We ran RPBE on Ir₂CoNiSi₄ [Pm, monoclinic] (remark: doubtful) and found that its average DOS within approximately ±0.2 eV of the Fermi level is 0.254 states/eV per atom.

When L10 FePt [P4/mmm] (+1% biaxial strain in the (001) plane) is calculated with GGA-PBEsol, the average DOS within approximately ±0.2 eV of the Fermi level is 0.669 states/eV per atom, the average electron speed at the Fermi level is 4.985 10⁵ m/s, the degree of spin polarisation around E_F is -38.38 %, the maximum site-projected spin moment is 2.883 μB, the strain energy is 2.708 meV per atom and the average in-plane stress (σ_xx + σ_yy)/2 (tensile > 0) is 3.176 GPa. In experiments on FePt (P4/mmm), the ordered moment is 2.8 μB (for Fe, by neutron diffraction, on a bulk sample).

When Fe3Co2Mn [P-3m1] (+0.5% biaxial strain in the (0001) plane) is calculated with GGA-PBEsol, the average DOS within approximately ±0.2 eV of the Fermi level is 0.991 states/eV per atom, the degree of spin polarisation around E_F is 29.86 %, the maximum site-projected spin moment is 2.550 μB, the strain energy is 0.687 meV per atom and the average in-plane stress (σ_xx + σ_yy)/2 (tensile > 0) is 2.078 GPa.

We ran r²SCAN on Ta5Nb [P2/m] and found that its average DOS within approximately ±0.2 eV of the Fermi level is 1.245 states/eV per atom.